DFT results

NiSr2H5 in I4mm, tetragonal by r2SCAN meta-GGA => cell volume per atom 13 Å³/atom
VEu2Br6 in R-3, rhombohedral by DFT (PBE) => cell volume per atom 37 Å³/atom
chalcopyrite CuGaSe2 in I-42d by DFT (PBEsol) => formation energy from the elements -0.5 eV atom⁻¹ [experimental value: formation enthalpy -316.6 kJ/mol]
SrTl2O4 in Fd-3m, cubic by r2SCAN meta-GGA => cell volume per atom 17 Å³/atom [experimental value: SrTl2O4 (Pnma): volume 14.27 Å³/atom (diffraction)]
ordered W0.6Mo0.4F3 in R-3m, rhombohedral by r2SCAN+U => largest site-resolved magnetic moment 1.74 μ_B, saturation magnetisation μ_0M_s 0.00 T, lowest energy among non-FM spin configurations, referenced to FM -105 meV per magnetic atom
Li2CoGeO4 in Pc by DFT (PBE) => crystallographic density Dx 3.88 g cm⁻³, ΔE vs. competing phases 49 meV per atom, E_coh 4.71 eV atom⁻¹
UB2O6 in C2/c, monoclinic by r2SCAN+U => cell volume per atom 13 Å³/atom [experimental value: volume 12.85 Å³/atom (diffraction)]
SnCu2U in P6_3/mmc, hexagonal by DFT (PBE) => largest site-resolved magnetic moment 2.05 μ_B, saturation magnetisation μ_0M_s 0.00 T, modulus of the electron spin polarization P(EF) 0.0 %, lowest energy among non-FM spin configurations, referenced to FM -70 meV per magnetic atom
GaLiSi2N4 in P2_1, monoclinic by HSE06 hybrid DFT => theoretical minimum direct band gap 5.48 eV, crystallographic density Dx 3.96 g cm⁻³, ΔE vs. competing phases 22 meV per atom
LaKN2H2 in I4/mcm, tetragonal by HSE06 hybrid DFT => theoretical band gap 2.9 eV
Cu2P2O7 in Imm2, orthorhombic by r2SCAN meta-GGA => cell volume per atom 14 Å³/atom [experimental value: Cu2P2O7 (C2/m): volume 10.91 Å³/atom (diffraction)]
PdRhMnSb in F-43m, cubic by r2SCAN meta-GGA => largest site-resolved magnetic moment 4.12 μ_B, saturation magnetisation μ_0M_s 0.80 T, modulus of the electron spin polarization P(EF) 6 %, lowest energy among non-FM spin configurations, referenced to FM 26 meV per magnetic atom
cubic perovskite Rh3YB by r2SCAN meta-GGA => largest site-resolved magnetic moment 0.19 μ_B, saturation magnetisation μ_0M_s 0.09 T, modulus of the electron spin polarization P(EF) 3 %, lowest energy among non-FM spin configurations, referenced to FM 2 meV per magnetic atom
RuCsF3 in P4/mmm, tetragonal by r2SCAN meta-GGA => cell volume per atom 18 Å³/atom
Ca2ScAlO5 in Ima2 by DFT (PBE) => cell volume per atom 13 Å³/atom
Cs2CaHfTe4 in I-42m by r2SCAN+rVV10 => net magnetic moment μ 0.0 μB per atom
BiCuOSe in P4/nmm by HSE06 hybrid DFT => theoretical band gap 1.1 eV [experimental value: band gap 0.8 eV (ZrSiCuAs type, indirect)]
antiperovskite Mg3AsN in Pm-3m, cubic by r2SCAN meta-GGA => theoretical band gap 2.1 eV
PtPdCr2 in P4/mmm, tetragonal by DFT (PBE) => crystallographic density Dx 11.82 g cm⁻³, ΔE vs. competing phases 20 meV per atom, E_coh 4.55 eV atom⁻¹, N(EF) 0.89 per eV per atom
Fe2Ca7O9 in Cm, monoclinic by r2SCAN+U (remark: the magnetic order is undecided) => largest site-resolved magnetic moment 3.50 μ_B, saturation magnetisation μ_0M_s 0.40 T, lowest energy among non-FM spin configurations, referenced to FM 0.0 meV per magnetic atom
AgSbI4 in P2/m by r2SCAN+rVV10 => cell volume per atom 36 Å³/atom
NiCsO2 in C2/c, monoclinic by r2SCAN meta-GGA => crystallographic density Dx 4.22 g cm⁻³, ΔE vs. competing phases 14 meV per atom, E_coh 4.07 eV atom⁻¹
Sr3K2Si8 in R-3m, rhombohedral by HSE06 hybrid DFT => theoretical minimum direct band gap 1.68 eV
Au4Cu3MnCs in Cm, monoclinic by r2SCAN meta-GGA => net magnetic moment μ 0.0 μB per atom